{"compound": "hexagonal lanthanum trichloride (0001) surface", "system": "4.4-Å-thick slab", "method": "HSE06@PBE", "computed band gap [eV]": 7.22, "experimental value": "bulk LaCl3 (P63/m): band gap = 7.0 eV"}
{"compound": "LaB5C (110) surface", "space_group": "P4mm", "system": "14.7-Å-thick slab", "method": "optB88-vdW", "remark": "doubtful: it includes the strain energy of another functional's geometry", "surface energy γ [J m⁻²]": 2.12}
{"compound": "BiSbSeTe2", "space_group": "R3m", "system": "nanosheet, 3 monolayers", "method": "HSE06 hybrid DFT", "computed direct band gap [eV]": 0.289}
{"compound": "IrNiGeSi (010) surface", "space_group": "Pmc21", "system": "17.8-Å-thick slab", "method": "r2SCAN meta-GGA", "vacuum work function [eV]": 4.81}
{"compound": "LiFeN", "space_group": "P63mc", "method": "PET-OMat-S (machine-learned potential)", "Voigt–Reuss–Hill shear modulus [GPa]": 33.80, "modulus of elasticity (Hill average) [GPa]": 88.10, "elastic stiffness constant C11 [GPa]": 199.4, "elastic stiffness constant C12 [GPa]": 98.26, "elastic stiffness constant C13 [GPa]": 35.25, "elastic stiffness constant C33 [GPa]": 66.98}
{"compound": "Rb2ZnNiCl6", "space_group": "P-3", "method": "HSE06 hybrid DFT", "computed largest gap near EF [eV]": 3.686, "computed energy gap between occupied and unoccupied states [eV]": 3.686, "maximum spin magnetic moment on a single atom [μB]": 1.607}
{"compound": "Cs2AgInCl6 double perovskite", "space_group": "Fm-3m", "system": "Ge substituting for In, 1 in 4", "method": "DFT (PBE)", "remark": "doubtful", "total magnetic moment per cell [μB]": 0.499, "maximum spin magnetic moment on a single atom [μB]": 0.105}
{"compound": "rock-salt zirconium(III) nitride (001) surface", "space_group": "Fm-3m", "system": "9.1-Å-thick slab", "method": "r2SCAN meta-GGA", "computed band gap [eV]": 0.00, "experimental value": "bulk ZrN (Fm-3m): band gap = 0 eV (a metal, no gap)"}
{"compound": "Ag2CuSn (010) surface", "space_group": "P21/m", "system": "6.9-Å-thick slab", "method": "DFT (PBEsol)", "avg. NN distance rNN [Å]": 2.728, "film thickness measured between the outermost atomic centers [Å]": 4.968, "min. internuclear distance [Å]": 2.642}
{"compound": "TiSi", "space_group": "Cmmm", "system": "(010) surface, 8.4 Å film", "method": "DFT (PBE)", "surface energy γ [J m⁻²]": 1.18}
{"compound": "lutetium nickel borocarbide (100) surface", "space_group": "I4/mmm", "system": "5.1-Å-thick slab", "method": "DFT (PBE)", "remark": "doubtful: it includes the strain energy of another functional's geometry", "surface energy γ [J m⁻²]": 2.46}
{"compound": "ordered GaAs0.5P0.5", "space_group": "Cm", "method": "PET-OMAD-S (machine-learned potential)", "V/N [Å3/atom]": 21.3}
{"compound": "ordered AlP0.2As0.8 (100) surface", "space_group": "I-4", "system": "4.5-Å-thick slab", "method": "DFT (PBEsol)", "avg. NN distance rNN [Å]": 2.400, "film thickness measured between the outermost atomic centers [Å]": 3.589, "min. internuclear distance [Å]": 2.385}
{"compound": "TiTaNbAl9", "space_group": "Cm", "method": "r2SCAN meta-GGA", "V/N [Å3/atom]": 15.7}
{"compound": "ordered Sn0.25Ge0.75 (11-20) surface", "space_group": "R3m", "system": "hydrogen-terminated film, 8.5 Å thick", "method": "DFT-LDA", "valence band maximum below the vacuum level [eV]": 4.63}
{"compound": "ordered Mg0.75Zn0.25O", "space_group": "C2/m", "method": "DFT (PBEsol)", "min. internuclear distance [Å]": 2.095}